C5H5Cl3GaN (P21/c): theory against experiment

Volume
- calculated, rVV10: 14.52 Å³/atom
- calculated, r²SCAN+D3(BJ): 14.62 Å³/atom
- calculated, PET-MAD-S 1.6+D3(BJ) (machine-learned potential): 14.71 Å³/atom
- calculated, LDA: 13 Å³/atom
- calculated, HSE06+D3(BJ): 14.69 Å³/atom
- measured: 14.96 Å³/atom (123 K, diffraction)